Within r²SCAN+rVV10, tetragonal Sr2CoWO6 (space group I4/m, No. 87) (remark: not the ground state) is found to have a largest on-site spin moment of 2.626 Bohr magnetons. Measurements on Sr2CoWO6 (P21/c) find an ordered moment of 2.35 μB (powder, for Co, 4 K, neutron diffraction).
tetragonal Rb2TeBr6 (space group I4/m, No. 87) was studied in HSE06, where its calculated direct band gap equals 3.049 eV.